Simulation summary

| Crystal | Space group | Case | experimental value | Theory | Remark | Result |
|---|---|---|---|---|---|---|
| dicalcium stannate | No. 139 | - | Ca2SnO4 (Pbam): band gap 5.05 eV | HSE06 hybrid DFT | - | calculated Eg^dir 5.050 eV |
| carbon dioxide phase III | - | at a pressure of 4 GPa | CO2 (Pa-3) at ambient pressure: volume 14.82 Å³/atom (150 K, diffraction) | PBEsol+D3 | - | atomic volume 10.9 Å3/atom |
| PbMnSc | No. 62 | - | - | PET-OMat-S (machine-learned potential) | - | atomic volume 21.5 Å3/atom |
| MgNb₄C₂As | No. 187 | - | - | BEEF-vdW | - | ΔEf -0.49 eV/atom |
| Mo₃Ru₅ | No. 123 | - | - | DFT (PBEsol) | doubtful: the cell is unstable against strain in DFT | elastic constant C11 256.4 GPa; elastic constant C12 392.8 GPa; elastic constant C13 225.6 GPa; elastic constant C33 338.9 GPa; elastic constant C44 107.4 GPa |
| InAu₃Mg₄ | No. 166 | - | - | r2SCAN meta-GGA | - | ΔEf -0.49 eV/atom |
| rubidium niobate | No. 160 | fixed KNbO₃ cell | - | MACE-MPA-0 (machine-learned potential) | - | elastic constant C44 32.80 GPa; Poisson's ratio νH in the Hill approximation 0.352; longitudinal sound speed in the polycrystalline material 5.540 km/s; transverse elastic wave velocity in the polycrystal 2.645 km/s; Debye temperature derived from elastic moduli 370.0 K |
| tristrontium aluminate | No. 139 | (100) biaxial strain, ε = -2.4% | - | r2SCAN meta-GGA | - | atomic volume 12.6 Å3/atom |
| AlPtRhRu | No. 216 | fixed RuCoPtAl cell | - | r²SCAN+SOC | - | density of states within about 0.2 eV of the Fermi energy 1.267 states/eV per atom |
| In₈PdCe₂ | No. 123 | uniaxial strain ∥ [100]: -3% | unstrained In8PdCe2 (P4/mmm): a = 4.695, c = 12.21 Å (powder X-ray diffraction) | DFT (PBEsol) | - | lattice constant c 12.15 Å; crystallographic density Dx 8.439 g/cc; mean NN distance 2.994 Å; smallest first-neighbour distance of indium 2.724 Å; maximum first-shell bond length around indium 3.297 Å; mean transverse strain ε_trans 0.851 % |
| CdAu₂GeTe₄ | No. 25 | - | - | vdW-DF2 | - | calculated band gap Eg 0.00 eV |
| TaCo2Al3 | P4/mmm | - | - | PET-OMat-S (machine-learned potential) | - | atomic volume 13.3 Å3/atom |
| C₅H₄N₂O₃S₂ | No. 2 | (001) biaxial strain, ε = -2.4% | - | CAM-B3LYP | - | calculated band gap Eg 5.94 eV |
| Au₃Pd₂La₂ | No. 12 | (010) biaxial strain, ε = +1.5% | - | r2SCAN meta-GGA | - | atomic volume 21.9 Å3/atom |
| Ag2CdSiS2Se2 | C2 | +0.8% biaxial strain in the (001) plane | - | r2SCAN meta-GGA | - | harmonic mean of the directional hole effective masses 1.033 m_0; median photon energy of the optical transitions 5.462 eV; total energy per atom referenced to zero strain 0.518 meV per atom; mean in-plane stress (negative in compression) 0.478 GPa |
| TiFeCoAl | F-43m | - | a = 5.851 Å (Y structure, powder, 300 K, XRD Rietveld refinement) | DFT (PBEsol) | - | cell length a 5.736 Å; crystallographic density Dx 6.676 g/cc; mean NN distance 2.484 Å |
| La2NAs | P4/mmm | - | - | HSE06 hybrid DFT | doubtful: the gap is so narrow that the bands may be crossed or inverted | calculated band gap Eg 0.12 eV |
| boron monoselenide | No. 166 | - | - | MGGAC | - | calculated band gap Eg 2.67 eV |
| ordered W₀.₅Mo₀.₅Se₀.₇₅Te₁.₂₅ | No. 8 | - | - | rev-vdW-DF2 | - | harmonic mean of the directional hole effective masses 1.347 m_0 |
| CrBaPO₆ | No. 149 | - | - | MACE-MPA-0 (machine-learned potential) | - | softest optical mode frequency at q = 0 (negative if unstable) 93.18 cm⁻¹ |
| PbMg₂Se₂Te | No. 36 | fixed Mg₂CdSe₂Te cell | - | DFT (PBEsol) | - | calculated Eg^dir 1.986 eV |
| Al₅NiCoTi₄ | No. 6 | (010) biaxial strain, ε = -3% | - | EAM (force field) | doubtful: it relaxed to a cell whose proportions differ from the given one's by over 8% | atomic volume 16.0 Å3/atom |
| PtRuTa₂ | No. 65 | - | - | OFR2 | - | density of states within about 0.4 eV of the Fermi energy 0.584 states/eV per atom |
| RhNb | No. 10 | - | RhNb (P4/mmm): volume 15.38 Å³/atom (diffraction) | r2SCAN meta-GGA | - | atomic volume 15.7 Å3/atom |